Simulation summary

Within PBEsol, Pd5Sn [C2/m] (-3% biaxial strain in the (010) plane) is found to have a volume of 15.0 Å³/atom.
TlMgInI2Br4 [C2] was studied in r2SCAN, where its volume equals 36.3 Å³/atom.
Within PET-MAD-S 1.6 (machine-learned potential), SrPtO3 [P63mc] is found to have a volume of 14.4 Å³/atom.
Sc3SbS3 [Cm] was studied in HSE06, where its volume equals 32.4 Å³/atom.
Within vdW-DF2, CuIn2AsS2 [I-4m2] is found to have a volume of 26.6 Å³/atom.
Within r2SCAN, Pb3SnS2Te2 [P3m1] (at 6 GPa) is found to have a volume of 27.2 Å³/atom.
SiGe [P-6m2] was studied in OFR2, where its volume equals 21.1 Å³/atom.
In4Al3As2P5 [R3m] was studied in HSE06, where its volume equals 24.1 Å³/atom.
Within SevenNet-0 (machine-learned potential), Hf2CSn MAX phase is found to have a volume of 17.5 Å³/atom.
In2Ga3P3TeSe2 [Pmm2] was studied in MS0, where its volume equals 25.4 Å³/atom.
VTaNb [I4mm] was studied in HSE06, where its volume equals 16.4 Å³/atom.
SO3 (sulfuric anhydride) [P21/c] (+2% (010) biaxial strain) was studied in r²SCAN+rVV10, where its volume equals 13.2 Å³/atom. As measured, unstrained SO3 (P21/c) has a volume of 13.78 Å³/atom (diffraction).
Within HSE06, double perovskite barium zinc tungstate (+2.4% (110) biaxial strain) is found to have a volume of 13.8 Å³/atom. When unstrained Ba2ZnWO6 (Fm-3m) is measured, the volume is 13.37 Å³/atom (diffraction).
Cd2OTe [P3m1] (at 1 GPa) was studied in r2SCAN, where its volume equals 24.0 Å³/atom.
Within N12, tetragonal TaNi3 is found to have a volume of 11.9 Å³/atom. In experiments on it, the volume is 12.26 Å³/atom (diffraction).
Nb6CN5 [P-3m1] was studied in r2SCAN, where its volume equals 10.8 Å³/atom.
Within r²SCAN+rVV10, Rh2CuGe [Fm-3m] is found to have a volume of 12.9 Å³/atom.
Within MS-PBEl, Sr2Ca2SbBiO [I4mm] is found to have a volume of 29.2 Å³/atom.
SrNi2SiGe [Fmm2] was studied in BEEF-vdW, where its volume equals 17.7 Å³/atom.
SrCaIr4Ge4 [Cmmm] was studied in MS-PBEl, where its volume equals 18.4 Å³/atom.
Sn3GeO8 [C2/m] was studied in r²SCAN+rVV10, where its volume equals 11.3 Å³/atom.
PdAl2 [Fm-3m] (+2.4% (001) biaxial strain) was studied in optPBE-vdW, where its volume equals 18.0 Å³/atom.
BaZnOS (barium zinc oxysulfide) [P63mc] was studied in r²SCAN+D4, where its volume equals 21.2 Å³/atom. In the lab, BaZnOS (Cmcm) shows a volume of 19.47 Å³/atom (240 K, diffraction).
Within optPBE-vdW, Mg2Ag2Ga2SeS5 [P1] is found to have a volume of 23.3 Å³/atom.